Simulation summary

Formula & Space group & System & experiment & Theory & Volume [Å^3/atom] \\
\hline
monoclinic Ge4S2SeTe & Pm, #6 & - & - & rev-vdW-DF2 & 23.5 \\
trigonal PtLi2C2 & P-3m1, #164 & +0.5% [11-20] uniaxial strain & - & r2SCAN meta-GGA & 13.3 \\
rhombohedral Al2SeS & R3m, #160 & (0001) biaxial strain, ε = +1.2% & - & r2SCAN+rVV10 & 23.7 \\
gamma-CuTi & - & - & volume 14.22 Å³/atom (diffraction) & MACE-MPA-0 (machine-learned potential) & 14.4 \\
rhombohedral Al2PSb & R3m, #160 & at 2 GPa & - & PBE+D3 & 24.1 \\
trigonal Hg4S2SeTe & P3m1, #156 & P3m1 ordering, 20% unlike pairs & - & DFT (PBE) & 30.3 \\
InB4Sb5 & R3m & - & - & MACE-MPA-0 (machine-learned potential) & 21.2 \\
trigonal CoCu & P-3m1, #164 & - & - & DFT (PBE) & 11.5 \\
Pt & Fm-3m & - & volume 15.09 Å³/atom (diffraction) & CHGNet 0.3.0 (machine-learned potential) & 15.7 \\
hexagonal GaP & P-6m2, #187 & - & GaP (F-43m): volume 20.24 Å³/atom (diffraction) & DFT-LDA & 16.8 \\
tetragonal Al2YLaO6 & P4/mmm, #123 & - & - & MACE-MPA-0+D3(BJ) (machine-learned potential) & 10.5 \\
rhombohedral LuRbSe2 & R-3m, #166 & - & volume 29.06 Å³/atom (153 K, diffraction) & DFT (PBE) & 30.0 \\
P4Te3 & R-3m & - & - & r2SCAN+rVV10 & 22.5 \\
trigonal In2SSe2 & P3m1, #156 & at 3 GPa & - & PBE+D3(BJ) & 22.8 \\
rhombohedral Zn5S3Te2 & R3m, #160 & - & - & Stillinger-Weber (force field) & 23.3 \\
monoclinic SnTi2Pb3O9 & Cm, #8 & - & - & MACE-MPA-0 (machine-learned potential) & 14.8 \\
cubic MoZnSr2O6 & - & -2% [001] uniaxial strain & unstrained MoZnSr2O6 (I4/m): volume 12.46 Å³/atom (diffraction) & CHGNet 0.3.0+D3(BJ) (machine-learned potential) & 12.7 \\
monoclinic Ni4Ir4Ge3Si5 & Pm, #6 & - & - & DFT (PBEsol) & 13.6 \\
B2 AgMg & - & - & volume 16.85 Å³/atom (diffraction) & PET-OMAD-S (machine-learned potential) & 17.7 \\
rhombohedral Mg2CaBa3B3O9F3 & R3, #146 & - & - & PBE+D3 & 14.5 \\
rhombohedral ZnCdS2 & R3m, #160 & - & - & PET-MAD-S 1.6 (machine-learned potential) & 22.4 \\
Mg4GeSiO8 & P3m1 & -1.5% biaxial strain in the (0001) plane & - & DFT (PBE) & 10.8 \\
Al2TeSe & R3m & - & - & PBE+D3(BJ) & 27.4 \\
monoclinic Ni2CoRu & Cc, #9 & - & - & DFT (PBE) & 11.7 \\
monoclinic Ni4SiGe3 & Pm, #6 & - & - & DFT (PBEsol) & 12.8 \\
trigonal SnGeO4 & P-3m1, #164 & (0001) biaxial strain, ε = +2% & - & DFT-LDA & 12.2 \\
K4ZnP2 & R-3m & +3% biaxial strain in the (0001) plane & unstrained K4ZnP2 (R-3m): volume 34.53 Å³/atom (diffraction) & DFT (PBEsol) & 34.9 \\
half-Heusler BiPtLu & - & - & - & r2SCAN meta-GGA & 24.2 \\
hexagonal CdS & P63mc, #186 & - & CdS (F-43m): volume 24.81 Å³/atom (diffraction) & PBE+D3 & 25.2 \\
rhombohedral InScN2 & R-3m, #166 & - & - & DFT (PBEsol) & 12.0 \\
Cs2SnClI5 & I4mm & at 4 GPa & - & PET-OMat-S (machine-learned potential) & 36.6 \\
trigonal ZnSnSeTe & P3m1, #156 & - & - & SevenNet-l3i5 (machine-learned potential) & 32.2 \\